Relaxed structures from a DFT study of Bi on W's site in WO3 (P21/c)

They can include metastable forms and reference structures, such as a clean host or a free molecule. Learned potentials proposed many of the starting structures, and made any amorphous part.

A periodic cell (BiO48W15, charge -1), relaxed in r2SCAN with forces of up to 0.36 eV/Å left:
64
Lattice="0 -10.3897 0 10.5708 0 0.0118 5.0934 -5.1948 7.7434" pbc="T T T"
O 3.933 -6.838 0.046
O 4.054 -1.699 0.025
O 9.204 -1.685 0.032
O 9.307 -6.849 0.053
O 2.397 -10.824 1.465
O 10.055 -10.145 1.54
O 7.628 -10.627 1.73
O 4.979 -10.159 1.696
W 6.528 -9.211 1.667
Bi 1.262 -9.137 1.702
O 2.397 -5.453 1.71
O 7.692 -5.35 1.666
O 10.292 -4.95 1.707
O 5.022 -4.948 1.676
W 1.278 -4.021 1.667
W 6.547 -3.898 1.719
W 3.857 -11.766 2.198
W 9.287 -11.75 2.208
O 8.08 -8.003 2.179
O 5.537 -7.527 2.157
W 4.008 -6.549 2.227
W 9.155 -6.548 2.229
O 2.827 -2.889 2.222
O 8.078 -2.774 2.234
O 5.455 -2.36 2.222
O 10.795 -2.369 2.162
O 2.944 -8.027 2.313
O 10.76 -7.429 2.327
O 6.486 -9.401 3.82
O 11.777 -4.223 3.835
O 3.778 -11.296 3.892
O 9.28 -11.33 3.917
O 11.786 -9.592 3.903
O 3.968 -6.116 3.935
O 9.057 -6.125 3.934
O 6.503 -4.249 3.876
O 7.637 -12.77 5.421
O 4.877 -13.172 5.451
W 6.456 -9.01 5.536
O 10.214 -8.015 5.514
O 12.896 -7.624 5.504
W 11.741 -3.817 5.547
W 6.451 -14.13 5.603
O 10.199 -13.214 5.588
O 12.87 -12.794 5.572
W 11.743 -9.006 5.58
O 4.924 -8.006 5.572
O 7.6 -7.613 5.561
O 5.346 -10.595 6.031
O 7.949 -10.228 6.023
O 10.637 -5.41 6.035
O 13.227 -5.038 6.042
W 9.135 -11.616 6.084
W 14.418 -11.617 6.089
O 13.233 -10.225 6.138
W 9.122 -6.407 6.081
W 14.435 -6.405 6.088
O 5.338 -5.371 6.136
O 7.95 -5.03 6.108
O 10.627 -10.587 6.156
O 6.444 -13.705 7.523
O 11.7 -14.005 7.692
O 6.439 -8.814 7.694
O 11.694 -8.704 7.725

A periodic cell (BiO48W15, charge +1), relaxed in r2SCAN with forces of up to 0.55 eV/Å left:
64
Lattice="0 -10.3897 0 10.5708 0 0.0118 5.0934 -5.1948 7.7434" pbc="T T T"
O 3.73 -6.995 0.039
O 6.571 -3.51 0.017
O 2.683 -10.626 1.451
O 7.654 -5.343 1.557
O 4.9 -5.137 1.585
W 1.413 -3.816 1.629
O 8.142 -10.396 1.722
O 5.38 -10.332 1.665
W 6.706 -8.966 1.653
O 2.331 -5.456 1.702
O 10.29 -4.762 1.685
Bi 11.51 -9.371 1.752
W 9.093 -1.576 1.831
O 5.334 -7.699 2.024
W 6.321 -4.166 2.024
O 10.846 -2.125 1.97
W 4.05 -11.588 2.108
O 8.035 -7.802 2.141
W 3.711 -6.728 2.109
O 2.841 -2.805 2.119
O 10.687 -7.378 2.247
W 9.3 -6.275 2.173
O 5.449 -2.519 2.192
O 2.647 -8.12 2.329
O 8.059 -2.872 2.314
O 3.882 -11.258 3.824
O 9.906 -9.934 3.8
O 6.597 -9.383 3.756
O 6.419 -4.435 3.808
O 11.77 -4.136 3.757
O 9.454 -11.269 3.866
O 3.892 -6.264 3.855
O 9.106 -5.974 3.89
O 11.359 -9.876 4.084
O 7.661 -12.798 5.258
O 4.917 -13.15 5.375
O 12.921 -12.81 5.495
W 6.613 -9.087 5.484
O 10.206 -7.985 5.525
O 12.878 -7.668 5.513
O 7.64 -7.604 5.494
W 11.846 -3.868 5.487
O 10.236 -13.217 5.632
O 4.971 -8.005 5.553
W 6.463 -14.054 5.726
W 3.94 -6.498 5.828
O 13.24 -5.084 5.906
W 14.415 -11.567 6.002
O 5.336 -10.533 5.963
O 7.95 -10.293 5.95
O 13.174 -10.238 6
W 11.685 -8.927 5.991
W 9.128 -6.365 6.029
O 10.645 -5.358 5.998
W 9.199 -11.745 6.106
O 5.296 -5.38 6.077
O 7.919 -5.018 6.076
O 10.543 -10.625 6.377
O 6.438 -13.725 7.47
O 6.526 -8.781 7.637
O 11.856 -13.978 7.659
O 14.424 -11.964 7.712
O 9.192 -6.862 7.708
O 14.245 -6.9 7.719

A periodic cell (BiO48W15, charge +3), relaxed in r2SCAN with forces of up to 0.28 eV/Å left:
64
Lattice="0 -10.3897 0 10.5708 0 0.0118 5.0934 -5.1948 7.7434" pbc="T T T"
O 3.747 -6.926 0.048
O 6.655 -3.482 0.136
O 9.236 -1.563 0.066
O 2.871 -0.666 0.804
W 6.49 -9.058 1.65
O 7.693 -5.429 1.617
O 4.945 -5.086 1.634
W 1.239 -3.864 1.647
O 5.198 -10.31 1.676
O 10.314 -4.912 1.664
O 7.953 -10.51 1.83
Bi 1.231 -9.388 1.751
O 2.339 -5.492 1.792
W 9.087 -1.518 1.941
O 5.444 -7.601 1.994
W 9.286 -6.587 2.036
W 6.44 -4.216 2.037
O 10.871 -2.213 1.995
O 8.122 -7.952 2.089
O 10.797 -7.531 2.118
W 3.727 -6.631 2.159
O 2.891 -2.923 2.17
W 4.038 -1.488 2.179
O 2.896 -8.223 2.297
O 8.139 -2.902 2.339
O 5.556 -2.454 2.27
O 9.987 -9.817 3.728
O 3.692 -11.235 3.774
O 9.587 -11.209 3.84
O 6.518 -9.327 3.759
O 9.176 -6.166 3.831
O 6.467 -4.382 3.825
O 11.734 -4.124 3.785
O 3.914 -6.281 3.895
O 11.385 -9.676 4.12
O 4.854 -13.093 5.32
O 7.608 -12.678 5.282
O 12.873 -12.75 5.518
W 6.616 -9.077 5.491
O 7.545 -7.528 5.483
W 11.872 -3.856 5.514
O 10.212 -13.195 5.646
O 4.918 -8.001 5.649
O 12.817 -7.589 5.607
W 6.403 -13.938 5.7
W 9.061 -6.249 5.739
O 10.094 -7.959 5.814
O 5.305 -10.538 5.909
O 7.983 -10.216 5.893
W 3.982 -6.472 5.928
O 10.608 -5.367 5.941
O 13.252 -5.037 5.902
O 7.947 -4.889 5.915
W 14.357 -11.504 5.997
O 5.329 -5.339 6.04
W 9.233 -11.72 6.127
O 13.166 -10.164 6.051
W 11.654 -8.847 6.098
O 10.567 -10.582 6.398
O 6.404 -13.723 7.46
O 11.782 -14.071 7.658
O 14.41 -11.959 7.716
O 6.505 -8.85 7.662
O 8.884 -6.671 7.722

A periodic cell (BiO48W15, atomic moments summing to 0.8 μB), relaxed in r2SCAN with forces of up to 0.35 eV/Å left:
64
Lattice="0 -10.3897 0 10.5708 0 0.0118 5.0934 -5.1948 7.7434" pbc="T T T"
O 3.812 -6.923 0.047
O 6.465 -3.489 0.031
O 4.132 -1.676 0.026
O 10.109 -9.096 0.059
O 9.412 -6.749 0.116
O 9.315 -1.554 0.079
O 2.654 -10.704 1.535
O 7.629 -5.377 1.61
O 4.886 -5.104 1.635
W 6.654 -9.017 1.718
W 6.345 -4.096 1.728
W 1.358 -3.842 1.704
O 8.054 -10.455 1.753
O 5.326 -10.331 1.777
O 2.313 -5.456 1.755
O 10.28 -4.812 1.807
O 10.832 -2.173 2.041
Bi 11.522 -9.47 2.101
O 5.371 -7.676 2.062
W 4.008 -11.659 2.244
O 2.679 -8.137 2.208
O 8.058 -7.858 2.19
W 3.722 -6.708 2.172
O 2.843 -2.841 2.182
W 9.086 -1.531 2.225
W 9.275 -6.36 2.286
O 8.046 -2.919 2.278
O 5.455 -2.521 2.329
O 10.693 -7.402 2.467
O 6.603 -9.353 3.828
O 6.502 -4.387 3.779
O 11.813 -4.103 3.841
O 9.265 -11.452 3.936
O 3.82 -11.267 3.944
O 3.836 -6.345 3.89
O 8.994 -5.967 3.981
O 11.936 -9.696 4.205
O 4.93 -13.184 5.404
W 6.408 -3.802 5.45
O 7.602 -12.846 5.505
O 10.175 -7.978 5.475
W 6.602 -9.101 5.567
O 4.925 -8.089 5.64
O 7.593 -7.568 5.619
W 11.9 -3.895 5.583
O 10.265 -13.215 5.681
O 12.924 -12.766 5.654
O 12.862 -7.585 5.689
W 11.665 -8.933 5.791
O 5.378 -5.476 5.905
O 13.286 -5.056 5.94
O 5.396 -10.608 5.998
O 7.988 -10.253 5.981
O 10.639 -5.367 6.016
W 9.224 -11.75 6.097
W 14.53 -6.563 6.063
W 9.082 -6.332 6.112
W 14.395 -11.535 6.152
O 10.593 -10.597 6.277
O 13.284 -10.162 6.323
O 7.903 -4.965 6.252
O 5.947 -14.044 7.588
O 11.816 -14.033 7.717
O 6.491 -8.824 7.704

A periodic cell (BiO48W15, charge +2, atomic moments summing to 0.9 μB), relaxed in r2SCAN with forces of up to 0.25 eV/Å left:
64
Lattice="0 -10.3897 0 10.5708 0 0.0118 5.0934 -5.1948 7.7434" pbc="T T T"
O 3.732 -7.032 0.079
O 6.591 -3.43 0.059
O 2.721 -10.537 1.467
Bi 11.508 -9.316 1.59
O 7.641 -5.335 1.555
O 4.909 -5.158 1.586
W 1.404 -3.809 1.636
O 5.442 -10.387 1.678
O 8.265 -10.368 1.689
W 6.717 -8.96 1.675
O 2.329 -5.428 1.701
O 10.256 -4.72 1.7
W 9.033 -1.628 1.662
O 10.785 -2.05 1.957
W 4.044 -11.56 2.107
O 5.305 -7.745 2.055
W 3.706 -6.728 2.09
W 6.308 -4.164 2.068
O 2.785 -2.75 2.127
O 8.013 -7.786 2.163
O 10.656 -7.377 2.205
W 9.286 -6.241 2.175
O 5.383 -2.569 2.227
O 2.596 -8.07 2.343
O 7.985 -2.85 2.319
O 3.879 -11.248 3.827
O 6.647 -9.432 3.763
O 3.901 -6.223 3.847
O 6.404 -4.482 3.84
O 11.751 -4.132 3.765
O 9.482 -11.273 3.902
O 9.956 -9.999 3.857
O 9.116 -5.977 3.9
O 11.301 -9.985 4.098
O 7.691 -12.802 5.239
O 4.943 -13.135 5.374
O 12.928 -12.829 5.497
W 6.647 -9.13 5.49
O 4.994 -7.998 5.495
O 10.196 -8.019 5.532
O 12.858 -7.676 5.48
O 7.646 -7.628 5.501
W 11.876 -3.908 5.497
W 6.48 -14.05 5.697
O 10.243 -13.233 5.682
W 3.974 -6.517 5.737
O 13.235 -5.104 5.912
W 14.394 -11.564 5.995
O 5.305 -10.513 5.966
O 7.954 -10.328 5.975
O 13.125 -10.243 6.001
W 9.122 -6.378 6.033
O 10.637 -5.37 6.016
W 11.696 -8.902 6.068
O 5.277 -5.373 6.138
O 7.903 -5.026 6.079
W 9.221 -11.798 6.151
O 10.531 -10.626 6.405
O 6.484 -13.645 7.443
O 6.504 -8.775 7.644
O 14.161 -7.044 7.62
O 11.863 -13.985 7.682
O 14.402 -11.943 7.704
O 9.169 -6.86 7.718

A periodic cell (BiO48W15, charge -3), relaxed in r2SCAN with forces of up to 0.33 eV/Å left:
64
Lattice="0 -10.3897 0 10.5708 0 0.0118 5.0934 -5.1948 7.7434" pbc="T T T"
O 9.434 -6.821 0.05
O 6.612 -3.419 0.009
O 4.189 -1.651 0.014
O 2.476 -10.873 1.418
O 9.941 -10.269 1.396
O 7.683 -5.328 1.602
O 5.011 -4.898 1.608
W 6.561 -9.199 1.692
Bi 1.216 -9.089 1.668
O 2.384 -5.477 1.696
W 1.313 -4.007 1.685
O 7.56 -10.67 1.776
O 4.977 -10.092 1.806
O 10.279 -4.869 1.78
W 6.538 -3.873 1.759
O 8.147 -8.024 2.104
O 5.628 -7.447 2.126
W 9.316 -11.754 2.215
W 3.854 -11.734 2.21
W 4.043 -6.543 2.23
O 2.881 -2.928 2.187
O 8.108 -2.773 2.223
O 10.861 -2.343 2.178
W 9.148 -6.493 2.266
O 5.478 -2.323 2.26
O 3.083 -8.013 2.357
O 10.736 -7.241 2.506
O 6.591 -9.316 3.831
O 6.553 -4.227 3.818
O 3.68 -11.278 3.914
O 9.326 -11.272 3.927
O 3.993 -6.072 3.934
O 11.892 -4.182 3.851
O 8.869 -6.078 3.957
O 11.853 -9.652 4.066
O 4.847 -13.17 5.334
O 7.663 -12.768 5.369
O 4.978 -7.991 5.548
O 10.2 -7.989 5.453
O 12.878 -7.599 5.519
O 10.295 -13.168 5.573
W 6.51 -9.044 5.567
W 6.255 -3.881 5.624
W 11.801 -3.857 5.579
O 12.899 -12.757 5.678
W 11.583 -9.128 5.705
O 7.611 -7.579 5.684
O 5.393 -10.605 5.93
O 10.673 -5.398 5.919
W 9.007 -11.764 6.013
O 8.002 -10.186 6.025
W 14.297 -6.579 6.046
W 14.389 -11.577 6.092
W 9.102 -6.376 6.076
O 5.331 -5.406 6.098
O 13.29 -5.002 6.084
O 10.612 -10.583 6.241
O 7.993 -4.985 6.166
O 13.305 -10.158 6.254
O 6.456 -13.639 7.339
O 11.674 -14.063 7.691
O 8.97 -12.106 7.741
O 6.417 -8.845 7.692
O 14.288 -7.013 7.735

A periodic cell (BiO48W15, charge -2, atomic moments summing to 0.9 μB), relaxed in r2SCAN with forces of up to 0.22 eV/Å left:
64
Lattice="0 -10.3897 0 10.5708 0 0.0118 5.0934 -5.1948 7.7434" pbc="T T T"
O 3.917 -6.881 0.026
O 9.392 -6.79 0.049
O 9.202 -1.755 0.021
O 4.161 -1.652 0.023
O 2.456 -10.847 1.431
O 9.986 -10.187 1.486
O 7.683 -5.342 1.64
W 6.556 -9.198 1.689
Bi 1.244 -9.095 1.659
O 2.393 -5.46 1.703
O 5.016 -4.909 1.662
W 1.309 -3.998 1.687
W 6.546 -3.866 1.732
O 7.594 -10.655 1.75
O 4.982 -10.103 1.788
O 10.288 -4.894 1.783
O 8.121 -8.002 2.111
O 5.589 -7.478 2.146
W 3.862 -11.737 2.202
W 9.307 -11.745 2.221
W 4.03 -6.536 2.228
W 9.153 -6.504 2.236
O 2.876 -2.914 2.18
O 8.11 -2.778 2.222
O 5.49 -2.324 2.237
O 10.843 -2.337 2.178
O 3.009 -8.003 2.331
O 10.754 -7.334 2.383
O 6.582 -9.331 3.831
O 11.875 -4.174 3.849
O 3.711 -11.294 3.904
O 9.288 -11.306 3.936
O 3.973 -6.107 3.939
O 8.971 -6.112 3.942
O 6.546 -4.226 3.852
O 11.819 -9.615 3.964
O 4.862 -13.163 5.385
O 7.639 -12.769 5.448
O 10.217 -7.982 5.474
O 12.879 -7.61 5.533
O 10.282 -13.172 5.584
W 11.596 -9.141 5.639
W 6.521 -9.046 5.566
O 4.981 -7.988 5.57
W 6.265 -3.904 5.624
W 11.801 -3.856 5.579
O 12.899 -12.757 5.665
O 7.62 -7.575 5.654
O 5.39 -10.598 5.941
O 10.678 -5.397 5.947
W 9.008 -11.77 6.038
O 8.008 -10.179 6.038
W 14.392 -11.576 6.084
W 14.297 -6.582 6.058
W 9.107 -6.375 6.081
O 5.332 -5.409 6.091
O 7.996 -4.98 6.146
O 13.289 -5.002 6.071
O 10.632 -10.59 6.178
O 13.294 -10.148 6.181
O 6.437 -13.653 7.414
O 11.672 -14.042 7.696
O 6.415 -8.835 7.698
O 11.697 -8.658 7.742

A periodic cell (BiO48W15, atomic moments summing to 0.8 μB), relaxed in r2SCAN with forces of up to 0.25 eV/Å left:
64
Lattice="0 -10.3897 0 10.5708 0 0.0118 5.0934 -5.1948 7.7434" pbc="T T T"
O 3.885 -6.813 0.027
O 4.045 -1.682 0.012
O 9.279 -6.823 0.056
O 2.376 -10.79 1.448
O 10.026 -10.131 1.511
O 7.635 -5.35 1.626
O 4.967 -4.928 1.638
W 6.518 -3.887 1.645
O 7.587 -10.616 1.717
O 4.936 -10.147 1.718
W 6.482 -9.2 1.653
O 2.342 -5.435 1.703
O 10.233 -4.943 1.717
W 1.224 -4.011 1.651
Bi 1.218 -9.149 1.817
O 8.032 -7.986 2.142
O 5.491 -7.506 2.126
O 10.74 -2.347 2.13
W 3.832 -11.771 2.193
W 9.228 -11.74 2.183
W 3.974 -6.516 2.193
W 9.11 -6.54 2.212
O 2.78 -2.869 2.172
O 8.029 -2.78 2.189
O 5.424 -2.359 2.184
O 2.894 -8.007 2.262
O 10.711 -7.437 2.334
O 6.449 -9.357 3.807
O 6.464 -4.285 3.791
O 11.735 -4.173 3.817
O 3.763 -11.361 3.904
O 9.214 -11.337 3.897
O 11.756 -9.637 3.916
O 3.936 -6.114 3.91
O 8.992 -6.131 3.92
O 7.598 -12.811 5.427
W 6.391 -8.985 5.526
O 10.188 -8.021 5.516
O 12.856 -7.613 5.465
W 6.535 -3.878 5.497
W 11.683 -3.786 5.534
O 4.898 -13.228 5.578
O 10.151 -13.196 5.57
O 12.84 -12.783 5.588
W 11.799 -9.052 5.602
O 4.863 -7.997 5.555
O 7.548 -7.591 5.583
O 5.313 -10.595 6.005
O 7.901 -10.218 5.995
O 10.589 -5.4 5.995
O 13.182 -5.021 6.014
W 14.442 -11.69 6.079
W 9.086 -11.583 6.067
O 10.587 -10.58 6.138
O 13.217 -10.221 6.103
W 9.16 -6.506 6.05
W 14.385 -6.374 6.068
O 5.314 -5.363 6.134
O 7.907 -5.022 6.085
O 6.381 -13.599 7.537
O 11.633 -14.016 7.673
O 6.371 -8.82 7.674
O 11.663 -8.679 7.672
O 14.234 -6.851 7.75

A periodic cell (BiO120W39, charge -1), relaxed in r2SCAN with forces of up to 0.13 eV/Å left:
160
Lattice="5.0934 -10.3897 7.7434 -10.3788 -5.1948 -7.7494 5.4774 -10.3897 -7.7316" pbc="T T T"
Bi -3.653 -14.357 -13.774
O -1.048 -16.57 -11.577
O -3.705 -14.735 -11.595
O -6.39 -11.337 -11.554
W 1.547 -14.201 -9.959
O 0.017 -18.407 -9.922
O -2.577 -18.016 -9.943
W -3.742 -14.21 -9.896
O -5.263 -13.205 -9.92
O 0.01 -13.212 -9.919
O -2.585 -12.823 -9.942
W -1.054 -22.009 -9.399
O -2.235 -20.611 -9.414
W -1.059 -16.81 -9.407
O -4.836 -15.799 -9.366
O 0.456 -15.811 -9.439
O -2.228 -15.416 -9.398
W -6.359 -11.612 -9.401
W -1.055 -11.611 -9.399
O -4.838 -10.613 -9.441
O 0.459 -10.61 -9.387
O -7.527 -10.22 -9.398
O -2.232 -10.23 -9.439
O 1.52 -19.179 -7.786
O 1.513 -13.975 -7.803
O -3.782 -8.785 -7.813
O -1.115 -22.429 -7.693
O -1.112 -17.228 -7.7
O -3.767 -13.96 -7.746
O 4.122 -12.083 -7.706
O -6.401 -12.046 -7.699
O -1.156 -12.036 -7.698
O -6.354 -6.9 -7.73
O 4.956 -10.178 -6.16
O -7.948 -5.623 -6.224
O -0.092 -20.557 -6.058
W 1.446 -19.594 -6.077
O -0.065 -15.382 -6.059
W 1.462 -14.356 -6.086
O -5.382 -10.188 -6.086
O -0.122 -10.158 -6.089
W -3.869 -9.164 -6.098
W 1.434 -9.208 -6.076
O -5.353 -5.003 -6.06
O 2.613 -21.001 -6.038
O -2.665 -15.771 -6.034
O 2.608 -15.78 -6.049
O 5.202 -15.377 -6.048
W -3.838 -14.387 -6.023
O -2.7 -10.579 -6.044
O 2.524 -10.634 -6.014
O -2.308 -18.369 -5.562
O 2.977 -18.387 -5.557
O 0.387 -17.981 -5.564
O 2.955 -13.186 -5.563
O 0.348 -12.774 -5.598
O -2.314 -7.991 -5.564
O -4.908 -7.596 -5.591
O 0.367 -7.577 -5.566
W -6.503 -6.61 -5.554
O 3.111 -23.61 -5.453
O 0.368 -23.041 -5.451
W -1.219 -22.148 -5.517
W -1.138 -16.975 -5.537
W 4.115 -16.976 -5.531
O -2.33 -13.163 -5.506
O -4.927 -12.777 -5.531
O 5.671 -12.786 -5.542
W -6.448 -11.775 -5.533
W -1.178 -11.761 -5.534
W 4.157 -11.775 -5.524
O -7.552 -8.106 -5.518
O 2.956 -7.991 -5.549
W -1.164 -6.594 -5.534
O 1.423 -19.834 -3.931
O -3.886 -14.63 -3.883
O 1.396 -14.612 -3.924
O 6.679 -14.646 -3.905
O -3.893 -9.429 -3.926
O 1.375 -9.42 -3.919
O -3.895 -4.232 -3.935
O 4.128 -21.722 -3.812
O -1.193 -16.569 -3.829
O 4.075 -16.577 -3.819
O 4.096 -11.396 -3.804
O -6.529 -11.319 -3.84
O -1.162 -11.327 -3.832
O -1.214 -6.182 -3.821
O -5.485 -13.169 -2.274
O -2.735 -12.781 -2.298
W 1.353 -19.406 -2.224
W 6.647 -19.405 -2.192
O -0.167 -18.413 -2.231
O 5.11 -18.411 -2.157
O -2.764 -18.017 -2.204
O 2.515 -18.017 -2.194
O 7.788 -18.001 -2.182
W 1.355 -14.212 -2.213
W 6.647 -14.219 -2.2
O -0.166 -13.203 -2.179
O 5.119 -13.211 -2.157
O 2.518 -12.821 -2.189
W -3.93 -9.014 -2.22
W 1.348 -9.022 -2.207
O -0.174 -8.012 -2.165
O -2.775 -7.618 -2.2
O 2.513 -7.628 -2.185
W 1.357 -3.814 -2.206
O -0.168 -2.813 -2.189
O -2.779 -2.424 -2.227
W -3.93 -14.151 -2.147
O 8.142 -20.612 -1.682
W -1.246 -16.806 -1.674
W 4.034 -16.813 -1.658
O -5.037 -15.786 -1.654
O 0.283 -15.81 -1.692
O 5.554 -15.811 -1.668
O -2.407 -15.428 -1.692
O 2.873 -15.416 -1.7
W -1.256 -11.614 -1.671
W 4.032 -11.621 -1.651
O -5.022 -10.603 -1.685
O 0.272 -10.603 -1.664
O -2.419 -10.216 -1.701
O 2.863 -10.228 -1.706
W -1.256 -6.413 -1.669
O 0.261 -5.408 -1.679
O -2.427 -5.022 -1.702
O -3.927 -13.768 -0.224
O 1.322 -13.979 -0.056
O 6.623 -19.171 -0.039
O 6.597 -13.948 -0.043
O -1.333 -12.028 0.035
O 1.35 -8.761 -0.044
O -1.327 -6.822 0.04
O 1.32 -3.565 -0.039
O 3.959 -17.216 0.052
O 3.941 -12.03 0.058
O 2.427 -15.771 1.69
O 7.689 -15.761 1.67
O 5.019 -15.371 1.687
W 1.243 -14.39 1.655
W 6.524 -14.351 1.665
O 2.412 -10.582 1.705
O -0.262 -10.161 1.654
O 5.016 -10.184 1.7
W 1.27 -9.162 1.663
O 2.383 -5.443 1.652
W 1.266 -4.008 1.663
O 2.795 -13.194 2.208
O 5.47 -12.765 2.189
O 0.237 -12.74 2.151
W -1.306 -11.755 2.211
W 3.919 -11.784 2.22
O 2.786 -7.998 2.213
O 0.182 -7.575 2.164
O 6.505 -14.626 3.83
O 1.199 -9.424 3.828
O 3.886 -11.363 3.926
W 3.851 -11.609 6.084

A periodic cell (BiO120W39, charge +1), relaxed in r2SCAN with forces of up to 0.13 eV/Å left:
160
Lattice="5.0934 -10.3897 7.7434 -10.3788 -5.1948 -7.7494 5.4774 -10.3897 -7.7316" pbc="T T T"
Bi -3.908 -14.528 -13.701
O -0.975 -16.561 -11.582
O -6.385 -11.224 -11.513
O -4.138 -15.022 -11.396
O -2.585 -18.028 -9.969
O 0.027 -18.404 -9.936
W 1.56 -14.217 -9.934
O 0.022 -13.222 -9.901
O -2.596 -12.867 -9.926
O -5.272 -13.196 -9.835
O -2.271 -15.45 -9.484
O -2.222 -10.252 -9.477
W -1.054 -21.994 -9.412
O -2.24 -20.612 -9.427
W -1.061 -16.828 -9.432
O 0.436 -15.8 -9.397
W -3.765 -14.15 -9.444
W -6.353 -11.589 -9.384
W -1.044 -11.631 -9.417
O -4.834 -10.595 -9.434
O 0.465 -10.617 -9.405
O -7.536 -10.201 -9.361
O -4.885 -15.841 -9.124
O 1.565 -19.155 -7.805
O 1.546 -13.992 -7.763
O -3.746 -8.83 -7.823
O -6.319 -6.896 -7.762
O -1.042 -22.396 -7.701
O -1.174 -17.265 -7.732
O -3.748 -13.927 -7.684
O -6.408 -12.028 -7.682
O -1.134 -12.029 -7.706
O 4.13 -12.032 -7.669
O -0.17 -15.429 -6.187
O -7.805 -5.576 -6.199
O 2.555 -21.04 -6.068
W 1.615 -19.449 -6.078
O -2.719 -15.845 -6.07
W 1.318 -14.464 -6.081
O -5.34 -10.259 -6.096
W -3.892 -9.189 -6.106
O -5.23 -5.022 -6.052
O -0.1 -20.424 -6.028
O 2.554 -15.825 -6.007
O 5.207 -15.302 -5.993
O -2.601 -10.6 -6.027
O 0.126 -10.246 -6.044
W 1.61 -8.924 -6.001
O 2.902 -10.492 -5.932
W 4.005 -11.965 -5.809
O 3.006 -18.377 -5.604
O 0.378 -17.956 -5.596
W -1.199 -17.056 -5.565
W 4.236 -16.797 -5.554
W -3.661 -14.354 -5.635
O 0.35 -12.859 -5.588
O 5.712 -12.604 -5.64
W -1.027 -11.579 -5.583
O -7.498 -8.071 -5.562
O -2.28 -8.047 -5.557
O 3.049 -7.902 -5.564
O -4.854 -7.653 -5.627
O 0.39 -7.598 -5.642
W -1.279 -6.563 -5.556
W -6.361 -6.443 -5.586
O 2.942 -23.694 -5.468
W -1.036 -21.907 -5.486
O -2.331 -18.445 -5.532
O -2.289 -13.198 -5.506
O -4.958 -12.839 -5.514
W -6.48 -11.847 -5.542
O 0.391 -22.946 -5.365
O 2.98 -13.309 -5.418
O 1.449 -19.815 -3.944
O -1.207 -16.573 -3.874
O -3.868 -14.726 -3.889
O 1.333 -14.669 -3.945
O 6.656 -14.586 -3.927
O -6.546 -11.36 -3.852
O -1.091 -11.313 -3.852
O 4.802 -9.882 -3.906
O -3.878 -9.448 -3.944
O 1.45 -9.389 -3.914
O -3.88 -4.207 -3.91
O 4.053 -21.822 -3.841
O 4.103 -16.563 -3.818
O 4.352 -11.251 -3.834
O -1.184 -6.218 -3.838
O -2.714 -12.768 -2.405
O -5.445 -13.189 -2.276
O 2.535 -12.82 -2.306
W 1.371 -19.409 -2.235
W 6.631 -19.399 -2.185
O -0.143 -18.401 -2.249
O -2.757 -18.018 -2.229
O 2.531 -18.013 -2.197
O 7.805 -18.019 -2.163
W 1.363 -14.209 -2.247
W 6.634 -14.214 -2.207
O -0.154 -13.206 -2.174
W -3.922 -9.019 -2.246
W 1.385 -9.015 -2.187
O -0.152 -8.028 -2.153
O -2.756 -7.629 -2.22
O 2.521 -7.611 -2.159
W 1.377 -3.826 -2.205
O -2.765 -2.426 -2.164
O 5.115 -18.411 -2.124
O 5.093 -13.211 -2.145
O -0.168 -2.813 -2.148
W -3.872 -14.065 -1.952
O 8.165 -20.623 -1.702
W -1.225 -16.812 -1.701
W 4.023 -16.803 -1.662
O 0.285 -15.79 -1.693
O 5.556 -15.813 -1.681
O -2.405 -15.424 -1.716
O 2.873 -15.402 -1.716
W -1.227 -11.597 -1.689
O -5.016 -10.596 -1.721
O 0.289 -10.613 -1.66
O 2.866 -10.259 -1.709
O -2.405 -10.221 -1.73
W -1.24 -6.429 -1.671
O 0.264 -5.409 -1.685
O -2.421 -5.044 -1.724
O -5.031 -15.772 -1.615
W 4.03 -11.656 -1.572
O -3.833 -13.728 -0.215
O 1.418 -13.934 -0.059
O 6.727 -19.186 -0.009
O 3.942 -17.208 0.045
O 6.575 -13.947 -0.049
O -1.384 -12.056 0.004
O 1.323 -8.828 -0.034
O -1.314 -6.789 0.047
O 1.347 -3.531 -0.032
O 3.836 -12.105 0.122
O 7.66 -15.793 1.635
W 6.5 -14.414 1.644
O 2.376 -5.425 1.648
O 2.433 -15.791 1.73
O 5.003 -15.41 1.664
W 1.35 -14.213 1.67
O -0.318 -10.225 1.679
O 5.009 -10.199 1.71
W 1.182 -9.235 1.675
W 1.443 -3.883 1.688
O 2.374 -10.614 1.763
O 0.126 -12.805 2.095
O 2.773 -13.175 2.244
O 5.43 -12.802 2.196
W -1.486 -11.863 2.186
W 4.024 -11.656 2.179
O 2.735 -8.017 2.199
O 0.152 -7.587 2.154
O 6.483 -14.639 3.835
O 1.178 -9.415 3.84
O 3.932 -11.346 3.963
W 3.878 -11.582 5.936
